First-principles data

Cu2GeS2Te (space group #44) by r2SCAN-L -> calculated smallest direct gap 0.301 eV
InAl4P3As2 (space group #160), under 3 GPa pressure by PBEsol+D3(BJ) -> calculated smallest direct gap 1.843 eV
Mo3S2SeTe3 (space group #8), under 6 GPa pressure by HSE06+D3(BJ) -> calculated smallest direct gap 1.147 eV
cesium yttrium telluride CsYTe2 (space group #160) by B1WC -> calculated smallest direct gap 2.665 eV
zinc gallium tin oxide ZnGa2SnO6 (space group #164) by HSE06+D3(BJ) -> calculated smallest direct gap 1.263 eV
calcium tin oxide Ca6SnO8 (space group #225) by HSE06 hybrid DFT -> calculated smallest direct gap 4.907 eV
PNO2F6 (space group Cmmm), at 1.5 GPa by HSE06+D3 -> calculated smallest direct gap 5.517 eV
ZrSi5N8 (space group #166), in the ZrGe5N8 lattice by HSE06 hybrid DFT -> calculated smallest direct gap 2.250 eV
Li4Cl3Br (space group #221), (001) biaxial strain, ε = -1.2% by WC -> calculated smallest direct gap 5.950 eV
MgZnO2 (space group R3m), -0.5% biaxial strain in the (0001) plane by r2SCAN meta-GGA -> calculated smallest direct gap 1.991 eV; vs measured: MgZnO2 (alloy, P63mc): band gap 4.5 eV (film)
Rb2HfIBr5 (space group #107), [110], [001] shear strain component = +2.25% by HSE06 hybrid DFT -> calculated smallest direct gap 3.783 eV
hafnium tin sulfide HfSn2S6 (space group #162) by TM -> calculated smallest direct gap 0.994 eV